First-principles data

| crystal | space group | case | functional | remark | result | experiment |
|---|---|---|---|---|---|---|
| CsRbHg2SbP | P-3m1 | - | vdW-DF3-opt1 | doubtful: it includes the strain energy of another functional's geometry | formation energy per atom -0.33 eV/atom | - |
| hexagonal Sn2CoLa6 | #189 | biaxial ε∥ = +0.75%, (0001) plane | DFT (r2SCAN) | - | mean density of states in a window of roughly ±0.2 eV centred on EF 1.268 states/eV per atom; strain energy per atom 0.825 meV per atom; mean biaxial stress (tension positive) 0.572 GPa | - |
| alpha-PbO2-type MgH2 | - | uniaxially strained by -0.8% along [010] | DFT (r2SCAN) | - | hole conductivity effective mass (directional harmonic mean) 1.147 m0; strain energy per atom 0.200 meV per atom; applied uniaxial stress (σ > 0 for tension) -0.646 GPa | - |
| MnFe3C4 | Pmm2 | - | DFT (r2SCAN) | - | V/N 7.7 Å3/atom | - |
| tetragonal Ti2PdFe | #123 | - | PBEsol+SOC | - | mean density of states in a window of roughly ±0.2 eV centred on EF 1.049 states/eV per atom; largest local spin magnetic moment μ_spin 0.979 μ_B; magnitude of the largest atomic orbital magnetic moment 0.020 μ_B | - |
| trigonal AlFeNaH6 | #149 | biaxial ε∥ = -1.5%, (0001) plane | hybrid DFT (HSE06) | - | electron band mass 1.09 m0 | - |
| Ba4NiAsO8 | Cmmm | - | DFT-PBEsol | - | V/N 14.5 Å3/atom | - |
| monoclinic In2Ge2O7 | - | - | PET-OMat-S (machine-learned potential) | - | V/N 13.5 Å3/atom | volume = 12.54 Å³/atom (diffraction) |
| rhombohedral AgW6Se8 | #148 | lattice fixed to that of Cr6AgSe8 | DFT (r2SCAN) | - | C33 332.0 GPa; C44 40.60 GPa; VRH Poisson's ratio 0.375; speed of sound (longitudinal, polycrystalline) 4.145 km s⁻¹; polycrystalline transverse sound velocity 1.854 km s⁻¹; Debye temperature (elastic) 236.2 K | - |
| orthorhombic PtNi | #38 | uniaxially strained by +0.5% along [001] | DFT-PBEsol | - | reflectance (589 nm) 69.85 %; n at 589 nm 2.448; k (589 nm) 4.537; n at 193 nm 1.417; k (193 nm) 1.582 | - |
| monoclinic SnIBr2 | #12 | - | r2SCAN+D3(BJ) | - | electron band mass 0.81 m0 | - |
| Ba2ZnO2Cl2 | C2/m | - | DD-RSH-CAM | - | calculated Eg 6.99 eV | - |
| tetragonal PtLaBa | #129 | - | DFT-PBEsol | - | incompressibility 40 GPa | - |
| Pb2Sn3O8 | C2/m | on the lattice of Ca2Sn3O8 | hybrid DFT (HSE06) | - | calculated Eg 3.05 eV | - |
| cadmium dolomite (CdMgC2O6) | - | - | MACE-MPA-0 (machine-learned potential) | - | incompressibility 101 GPa | - |
| monoclinic PbZr2KO6 | #15 | - | DFT (r2SCAN) | - | V/N 17.7 Å3/atom | - |
| orthorhombic Co4NbTi | #51 | - | DFT (r2SCAN) | doubtful | V/N 12.7 Å3/atom | - |
| orthorhombic TlRb2PO4 | #44 | - | SCAN | - | V/N 18.6 Å3/atom | - |
| monoclinic Fe3Cu3Co2 | #6 | - | DFT-PBEsol | - | mean distance between the iron site and the 12 closest atoms 2.498 Å | - |
| orthorhombic CaSr2NSb | #74 | - | hybrid DFT (HSE06) | - | hole conductivity effective mass (directional harmonic mean) 0.218 m0 | - |
| orthorhombic PtRuW2 | #47 | - | DFT (r2SCAN) | - | formation energy per atom -0.11 eV/atom | - |
| rhombohedral RhKSe2 | #166 | uniaxially strained by +2% along [0001] | DFT (r2SCAN) | - | hole conductivity effective mass (directional harmonic mean) 1.279 m0; strain energy per atom 1.533 meV per atom; applied uniaxial stress (σ > 0 for tension) 1.160 GPa | - |
| rhombohedral Sn7S5SeTe | #160 | lattice fixed to that of Pb7S5SeTe | DFT (r2SCAN) | - | average nearest-neighbor distance ⟨dNN⟩ 2.856 Å; mean distance between the tin site and the 6 closest atoms 3.056 Å | - |
| monoclinic Nb2Hf2B3 | #12 | - | DFT-PBEsol | - | mean density of states in a window of roughly ±0.2 eV centred on EF 0.477 states/eV per atom | - |
| tetragonal Nb2BaAg2O7 | #139 | - | r2SCANh | - | calculated Eg 2.38 eV | - |
| orthorhombic CN6O | #62 | +2.25% biaxial strain in (001), no Poisson relaxation | r2SCAN+D3(BJ) | doubtful | hole conductivity effective mass (directional harmonic mean) 3.700 m0 | - |
| BaInGaO4 | Imma | - | DFT-PBEsol | - | formation energy per atom -1.99 eV/atom | - |
| rhombohedral CrLaO3 | - | - | CHGNet 0.3.0 (machine-learned potential) | - | V/N 12.3 Å3/atom | volume = 11.79 Å³/atom (diffraction) |
| Au2InBi2 | P63/mmc | - | PET-OMAD-S (machine-learned potential) | - | V/N 25.8 Å3/atom | - |
| argyrodite Li6PO5Cl | - | - | DFT (LDA) | - | V/N 10.1 Å3/atom | - |
| hexagonal MoSe2 | #187 | at 4 GPa | GFN1-xTB (tight binding) | doubtful: it relaxed to a cell whose proportions differ from the given one's by over 8% | calculated Eg 0.99 eV | MoSe2 (2H, P63/mmc) at ambient pressure: band gap = 1.1 eV (bulk, indirect) |
| rhombohedral AlGa2B2P5 | #160 | uniaxially strained by +1% along [0001] | DFT (r2SCAN) | - | unit cell dimension a 3.597 Å; unit-cell edge length c 45.21 Å; mass per unit volume 3.372 g/cm³; average nearest-neighbor distance ⟨dNN⟩ 2.143 Å; shortest Ga nearest-neighbour distance 2.274 Å; distance from gallium to the furthest atom in its first coordination sphere 2.349 Å | - |